First-principles data

At the LDA level, BaAg2GeSi (space group I4mm) shows a volume of 20.8 Å³ per atom. According to PBEsol, rock-salt RbF (uniaxial strain ε = +2% along [001]) has a volume of 22.3 Å³ per atom. When unstrained RbF (Fm-3m) is measured, the volume is 22.43 Å³/atom (diffraction). At the SCAN+rVV10 level, cubic Sr$_2$TiOsO$_6$ (space group Fm-3m, no. 225) shows a volume of 12.0 Å³ per atom. At the PET-OMAD-S+D3(BJ) (machine-learned potential) level, trigonal Ga$_3$AlTeSe$_3$ (space group P3m1, no. 156) shows a volume of 24.3 Å³ per atom. At the PBEsol level, HfAu4Ag (space group C2/m) shows a volume of 17.6 Å³ per atom. At the r2SCAN+D3(BJ) level, trigonal Hf$_2$Zr$_2$NbS$_{10}$ (space group P3m1, no. 156) (pressure: 0.5 GPa) shows a volume of 21.5 Å³ per atom. At the PBEsol+U level, CdHgSe2 (space group P-4m2) shows a volume of 28.4 Å³ per atom. At the PBEsol level, tetragonal YMn2Co2 (space group No. 139) ((110)-plane biaxial strain: -1%) (remark: doubtful) shows a volume of 14.3 Å³ per atom. According to PET-OMat-S (machine-learned potential), MgSiO$_3$ post-perovskite (space group Cmcm, no. 63) has a volume of 8.4 Å³ per atom. Experimentally, MgSiO3 (Pbca) has a volume of 10.41 Å³/atom (diffraction). At the PBEsol level, orthorhombic PtNi (space group Pmmn, no. 59) shows a volume of 12.9 Å³ per atom. According to PBEsol, tetragonal CaAuBi (space group P4/nmm, no. 129) has a volume of 26.4 Å³ per atom. As measured, CaAuBi (F-43m) has a volume of 26.80 Å³/atom (diffraction). According to HISS, Mn$_2$AlB$_2$ MAB phase (biaxial ε$_∥$ = -2.4%, (100) plane) (remark: doubtful) has a volume of 8.6 Å³ per atom. Experiment gives unstrained Mn2AlB2 (Cmmm) a volume of 9.35 Å³/atom (diffraction). According to r2SCAN, Ba2Zn2Sn (space group C2/c) has a volume of 30.7 Å³ per atom. According to LAK, hexagonal TiPtIn (space group P6$_3$/mmc, no. 194) has a volume of 18.1 Å³ per atom. According to SevenNet-0 (machine-learned potential), monoclinic Y$_3$Cu$_2$Pd$_2$Ga$_4$ (space group Cm, no. 8) (biaxial ε$_∥$ = +3%, (001) plane) has a volume of 19.1 Å³ per atom. At the r2SCAN level, tetragonal Zr$_4$PtIn$_2$Ga (space group I4/mmm, no. 139) shows a volume of 20.2 Å³ per atom.